Simulation summary

Formula; Symmetry; System; Theory; Remark; Result; experimental value
cadmium chromium selenide spinel; -; -; MACE-MPA-0 (machine-learned potential); -; V/N 23 Å^3/atom; volume 22.12 Å³/atom (diffraction)
nickel beryllium zinc sulfide NiBeZn₂S₄; No. 121; -; r²SCAN; -; net magnetization 0.2 Bohr magnetons per atom; -
CSi₄; No. 44; -; TPSS; doubtful: it includes the strain energy of another functional's geometry; formation energy 0.1 eV atom⁻¹; -
gadolinium cobalt lead silicide GdCoPbSi₂; No. 40; -; HSE06; -; calculated band gap 0.0 eV; -
Lu3NiGa2Al3; P-62m; on the lattice of Sc3NiGa2Al3; PBEsol; -; near-Fermi-level density of states (DOS, window half-width ≈ 0.2 eV) 0.265 states/eV per atom; -
strontium vanadium nitride Sr₃VN₃; No. 63; -; HSE06; -; calculated band gap 1.8 eV; -
platinum lead silicide Pt₁₀PbSi; No. 47; -; r2SCAN+rVV10; -; formation energy -0.1 eV atom⁻¹; -
Cs3InF6; I4/mmm; on the lattice of Cs3TlF6; PBEsol; -; "photon energy at which the absorption coefficient reaches 10 μm⁻¹ 6.121 eV; reflectance at 589 nm 4.647 %; refractive index n (λ = 589 nm) 1.550; extinction coefficient at 589 nm 0.000; refractive index n (λ = 193 nm) 1.837; extinction coefficient at 193 nm 0.227"; -
Mo₄WAl intermetallic; No. 12; biaxial ε_∥ = +2%, (001) plane; SevenNet-l3i5 (machine-learned potential); -; "strain-induced change in total energy 10.02 meV atom⁻¹; average in-plane stress (tensile positive) 5.011 GPa"; -
Rh4CoSi2; R-3m; spins up-up-down; PBEsol; -; calculated band gap 0.0 eV; -
Mg2SiGeP2As2; C2; C2 order with 67% unlike pairs; r²SCAN; -; V/N 23 Å^3/atom; -
tantalum dioxide (TaO₂); No. 42; -; r2SCAN+D3(BJ); -; "crystallographic density D_x 9.422 g/cm3; average nearest-neighbour interatomic distance 2.014 Å; length of lattice vector a 2.934 Å; lattice parameter b 9.942 Å; c lattice constant 5.145 Å; average nearest-neighbor distance at the 3-coordinate O site 2.070 Å"; TaO2 (tetragonal, rutile-related): density 10.4 g/cm³
lanthanum hafnium silver nitride LaHfAgN; No. 63; -; OFR2; -; near-Fermi-level density of states (DOS, window half-width ≈ 0.2 eV) 0.443 states/eV per atom; -
Al₅N₃As₂; No. 8; -; MACE-MPA-0 (machine-learned potential); -; bulk modulus B_0 130 GPa; -
NiCu2Sn4; R-3m; -3% biaxial strain in the (0001) plane; r²SCAN; -; V/N 19 Å^3/atom; -
AlBrI₂; No. 2; P = 4 GPa; GW (G0W0@HSE06); -; calculated min. direct gap 4.744 eV; -
TaSn₂ intermetallic; No. 181; -; r²SCAN; -; "crystallographic density D_x 11.27 g/cm3; average nearest-neighbour interatomic distance 2.916 Å; length of lattice vector a 5.366 Å; c lattice constant 7.416 Å; min. NN distance for Sn 2.916 Å"; -
TaAg₂ intermetallic; No. 71; -; HSE06; -; V/N 17 Å^3/atom; -
ordered Si₀.₂Ge₀.₈; No. 166; -; WC; doubtful: the gap is so narrow that the bands may be crossed or inverted; calculated min. direct gap 0.141 eV; Si0.2Ge0.8 (hexagonal (lonsdaleite, 2H) random alloy, P63/mmc): band gap 0.57 eV (nanostructure, 4 K, photoluminescence)
zirconium iridium nickel silicide Zr₂IrNi₃Si₄; No. 115; -; PBEsol; -; V/N 14 Å^3/atom; -
zirconium hafnium tungsten nitride Zr₄HfWN₆; No. 12; -; PET-OMat-S (machine-learned potential); -; bulk modulus B_0 149 GPa; -
LiMgLa2Co2Si4; C222; -; PET-OMat-S (machine-learned potential); -; "Voigt–Reuss–Hill shear modulus 53.25 GPa; aggregate Young's modulus Y (VRH) 133.5 GPa; Poisson's ratio from the Hill-averaged bulk and shear moduli 0.254; longitudinal wave velocity of the polycrystalline aggregate 5.653 km/s; S-wave velocity of the polycrystalline material 3.247 km/s; Debye temperature (elastic) 411.8 K"; -
ZnSnGePAs; No. 1; (001) in-plane biaxial strain of +2%, no out-of-plane cell relaxation; HSE03+SOC; -; calculated min. direct gap 0.490 eV; -
Co₂Fe₄Ni₃ intermetallic; No. 12; -; EAM (force field); -; bulk modulus B_0 144 GPa; -
tetradymite-type Bi₂Te₂Se; -; +4.5% [11-20] uniaxial strain, lateral dimensions fixed; optB86b-vdW; -; calculated band gap 0.0 eV; unstrained Bi2Te2Se (R-3m): band gap 0.3 eV
BaAg2Pd; Cmcm; +0.8% biaxial strain in the (100) plane; PBEsol; -; "near-Fermi-level density of states (DOS, window half-width ≈ 0.2 eV) 0.376 states/eV per atom; strain-induced change in total energy 0.371 meV atom⁻¹; average in-plane stress (tensile positive) 0.449 GPa"; -
CoCuAl2; I4/mmm; +2% uniaxial strain along [110]; EAM (force field); -; V/N 13 Å^3/atom; -
brownmillerite Sr₂In₂O₅; -; ε_[010] = -0.5%, uniaxial; PBEsol; -; V/N 15 Å^3/atom; unstrained Sr2In2O5 (Ima2): volume 15.46 Å³/atom (diffraction)
Ru₆CoAl intermetallic; No. 200; -; GAM; -; "near-Fermi-level density of states (DOS, window half-width ≈ 0.2 eV) 1.291 states/eV per atom; spin polarization around the Fermi energy 2.16 %; max. atomic spin moment m_s 1.954 μB"; -
cobalt nickel chloride CoNiCl₆; No. 162; ε_[0001] = +3%, uniaxial; LDA; -; "spin polarization around the Fermi energy 86.62 %; max. atomic spin moment m_s 0.739 μB"; -
Hf2CrRh; P4/mmm; -; LDA; doubtful: it includes the strain energy of another functional's geometry; formation energy -0.4 eV atom⁻¹; -
rubidium silver fluoride RbAgF₆; No. 166; -; r²SCAN; -; orientationally averaged effective hole mass (harmonic average) 4.143 m_0; -